We ran mBJ on K3TaNb2O9 (space group Amm2) and found that its calculated smallest direct gap is 3.245 eV.
We ran PBE+D3(BJ) on ZnSnO2 (space group P4/nmm) (on the lattice of CdSnO2) and found that its calculated band gap is 1.5 eV.
When In2GaAlO6 (space group R3) (+2% uniaxial strain along [0001]) is calculated with optB88-vdW, the calculated band gap is 2.2 eV.
We ran PET-MAD-S 1.6 (machine-learned potential) on Sr2TiSnO6 (space group I4/m) (+0.75% uniaxial strain along [001]) and found that its volume is 13 Å³/atom.
We ran GFN1-xTB (tight binding) on wurtzite AlAs (-1% biaxial strain in the (10-10) plane) (remark: without LO-TO splitting) and found that its top optical phonon is 354 cm-1. Experimentally, unstrained AlAs (zinc blende, F-43m) has a highest zone-centre phonon of 363 cm⁻¹ (Raman).
We ran DFT (PBE) on La2InAl2Sb (space group Imm2) (-3% biaxial strain in the (001) plane) and found that its volume is 26 Å³/atom.
We ran DFT (PBEsol) on Cd2Zn2S3Se (space group P3m1) (+1.2% uniaxial strain along [1-100]) and found that its calculated band gap is 0.6 eV.
When Au8O3S (space group P-42m) (-0.8% biaxial strain in the (001) plane) is calculated with DFT (LDA), the mean electron mass is 0.61 m_e.
We ran rVV10 on gamma-GeTe (space group Pnma) and found that its bulk modulus is 28 GPa. Experimentally, GeTe (R3m) has a bulk modulus of 35 GPa (synchrotron powder XRD in a diamond anvil cell).
When Ba4PdO6 (space group R-3c) (+0.8% biaxial strain in the (10-10) plane) is calculated with MACE-MPA-0 (machine-learned potential), the volume is 18 Å³/atom.
When MgRh2Al (space group Fm-3m) is calculated with DFT (PBEsol), the lowest optical phonon at the zone centre (negative if imaginary) is 194.5 cm⁻¹.
We ran AM05 on NiAs-type TiTe and found that its calculated band gap is 0.0 eV.